Simulation summary

zinc-blende CdS (F-43m) / PBEsol / formation energy per atom: -0.63 eV per atom [observed: formation enthalpy -148 kJ/mol (give or take 0.022, at 298 K, by oxide melt solution calorimetry)]
orthorhombic SbVTe4 (Pmn21) / PBE (remark: doubtful: it includes the strain energy of another functional's geometry) / formation energy per atom: 0.02 eV per atom
trigonal TaNbC (P3m1) / PBE (remark: doubtful: it includes the strain energy of another functional's geometry) / formation energy per atom: -0.62 eV per atom
orthorhombic HfTiGe2Si2 (F222) / PBE / formation energy per atom: -0.44 eV per atom
monoclinic NaHTeO4 (P21/c) / SevenNet-l3i5 (machine-learned potential) / formation energy per atom: -1.09 eV per atom
SnSi4C5 (R3m) / PBE+D3(BJ) (remark: doubtful: it includes the strain energy of another functional's geometry) / formation energy per atom: 0.03 eV per atom
cubic Pd12In3Pb (Im-3m) / MACE-MPA-0 (machine-learned potential) / formation energy per atom: -0.41 eV per atom
Pb4HfZr3O12 (I4mm) / PBE (remark: doubtful: it includes the strain energy of another functional's geometry) / formation energy per atom: -2.50 eV per atom
monoclinic PdTa2S4Te2 (Cm) / PBE+D3(BJ) / formation energy per atom: -0.73 eV per atom
InGaSb2 (P3m1) / PET-MAD-S 1.6 (machine-learned potential) / formation energy per atom: -0.20 eV per atom
monoclinic YInSi2O7 (C2) / PBE (remark: doubtful: it includes the strain energy of another functional's geometry) / formation energy per atom: -2.74 eV per atom
monoclinic Sb3GaSe2S2Te2 (Cm) / r2SCAN+D3(BJ) / formation energy per atom: -0.27 eV per atom
monoclinic ZrIrNi2Si4 (Pm) / SCAN (remark: doubtful: it includes the strain energy of another functional's geometry) / formation energy per atom: -0.57 eV per atom
monoclinic iridium ditelluride (IrTe2) (C2/m) / MACE-MPA-0 (machine-learned potential) / formation energy per atom: -0.33 eV per atom
ThOSe (P4/nmm) / r2SCAN / formation energy per atom: -3.23 eV per atom
rhombohedral SnBiSbTe4 (R3m), freestanding sheet, thickness 1 layer / r2SCAN (remark: doubtful: it includes the strain energy of another functional's geometry) / formation energy per atom: -0.21 eV per atom
rhombohedral potassium sodium niobate (KNaNb2O6) (R3) / PBEsol (remark: doubtful: it includes the strain energy of another functional's geometry) / formation energy per atom: -2.49 eV per atom
HfZrN (Cmmm) / r2SCAN / formation energy per atom: -1.37 eV per atom
orthorhombic ordered W0.5Mo0.5Te2 (Pmn21) / r2SCAN+rVV10 (remark: doubtful: it includes the strain energy of another functional's geometry) / formation energy per atom: -0.20 eV per atom
tetragonal Sr2CaAsBr3 (P4/mmm) / PET-OMat-S (machine-learned potential) / formation energy per atom: -1.89 eV per atom
CuPt-ordered In0.5Ga0.5As / PBEsol / formation energy per atom: -0.23 eV per atom
tetragonal LiAgCl2 (P4/mmm) / RPBE (remark: doubtful: it includes the strain energy of another functional's geometry) / formation energy per atom: -1.01 eV per atom
monoclinic Sn2Pb6Se5Te2S (Pm) / PBE (remark: doubtful: it includes the strain energy of another functional's geometry) / formation energy per atom: -0.47 eV per atom
YScN2 (P4/mmm) / PET-OMat-S (machine-learned potential) / formation energy per atom: -1.80 eV per atom
tetragonal MoNbO4 (P-421m) / r2SCAN (remark: doubtful: it includes the strain energy of another functional's geometry) / formation energy per atom: -2.46 eV per atom
trigonal CdZnSeTe (P3m1) / PBEsol (remark: doubtful: it includes the strain energy of another functional's geometry) / formation energy per atom: -0.41 eV per atom
tetragonal BaSr3Sn4O12 (P-42m) / PBE / formation energy per atom: -2.18 eV per atom
monoclinic SnSi2Ge3C6 (Cm) / SCAN (remark: doubtful: it includes the strain energy of another functional's geometry) / formation energy per atom: 0.28 eV per atom
NbSSe (P-3m1), sheet, 1 layer / LDA (remark: doubtful: it includes the strain energy of another functional's geometry) / formation energy per atom: -1.00 eV per atom
monoclinic CaMg5Te6 (Cm) / PBEsol / formation energy per atom: -0.90 eV per atom
monoclinic W4NbMoC6 (Cm) / PBEsol / formation energy per atom: -0.23 eV per atom
trigonal Rh3Si2 (P-3m1) / revPBE (remark: doubtful: it includes the strain energy of another functional's geometry) / formation energy per atom: -0.73 eV per atom